Formula; Space group; Theory; Result; experiment
delafossite GaCuO2; -; RPBE; maximum Gamma-point phonon wavenumber with the LO-TO correction 683 1/cm; -
cubic Laves phase Ru2La; -; vdW-DF3-opt2; magnetization M 0.00 μB/atom; -
AlCaLiF6; P-31c, #163; r²SCANh; V/N 11.5 Å^3/atom; volume 11.63 Å³/atom (diffraction)
geikielite (TiMgO3); -; revPBE+D3; ε(0) 18.7; static permittivity 16 (microwave circulator material)
strontium hexaferrite (Fe12SrO19); -; DFT (r2SCAN); V/N 10.7 Å^3/atom; volume 10.81 Å³/atom (293 K, diffraction)
cubic Na2S; -; DFT (PBE); E_f -1.08 eV per atom; formation enthalpy -1.26 eV/atom (298 K, thermochemical tables)
MnCsBr3; P63/mmc, #194; rev-vdW-DF2; bulk elastic modulus 17 GPa; -
Mn2CaO4 marokite; -; optB86b-vdW; V/N 10.8 Å^3/atom; volume 10.91 Å³/atom (300 K, diffraction)
ZnBa2Si2O7; C2/c, #15; hybrid DFT (HSE06); V/N 15.0 Å^3/atom; volume 14.81 Å³/atom (293 K, diffraction)
Ti5Ge3; P63/mcm; hybrid DFT (HSE06); magnetization M 0.00 μB/atom; -
B1 CrN; -; revPBE; V/N 8.9 Å^3/atom; volume 8.92 Å³/atom (diffraction)
NaCl-type HoN; -; AM05; V/N 14.0 Å^3/atom; volume 14.47 Å³/atom (diffraction)